Calculated properties

r2SCANh run on RuBe8Ge7P16 [P-4] finished: calculated band gap = 1.10 eV
HSE06 run on CaY15NiIn15O48 [P1] finished: calculated band gap = 2.75 eV
HSE06 run on InTaN2 [Pna21] finished: calculated band gap = 2.76 eV
HSE06 run on K2AgNbS4 [Fddd] finished: calculated band gap = 3.07 eV
r²SCAN run on Th2Ge2SiTe [Cmm2] finished: calculated band gap = 0.00 eV
HSE06 run on LuOI [P4/nmm] finished: calculated band gap = 4.20 eV
HSE06 run on CsTlMgSnO4 [R3] finished: calculated band gap = 4.21 eV
HSE06 run on GeSiO4 [I41md] finished: calculated band gap = 5.35 eV
TASK run on GaAlCl6 [P-31m] finished: calculated band gap = 5.16 eV
OFR2 run on L10 NiPt [P4/mmm] finished: calculated band gap = 0.00 eV [measured: Pt0.5Ni0.5 (alloy, disordered fcc, Fm-3m): band gap = 0 eV (a metal, no gap)]
HSE06 run on MoO2Cl2 [Cmc21] finished: calculated band gap = 3.31 eV
r2SCANh run on RaZn7Sc16O32 [Cm] finished: calculated band gap = 4.23 eV
r²SCAN run on Ta5Sn2C4 [P-3m1] finished: calculated band gap = 0.00 eV
HSE06 run on GaTi2VO8 [Pc] finished: calculated band gap = 3.28 eV
HSE06 run on MgGe4Se5 [R-3m] finished: calculated band gap = 0.55 eV
HSE06 run on Cu2WO4 [C2/c] finished: calculated band gap = 2.27 eV [measured: Cu2WO4 (P1): band gap = 1.97 eV (powder, diffuse reflectance)]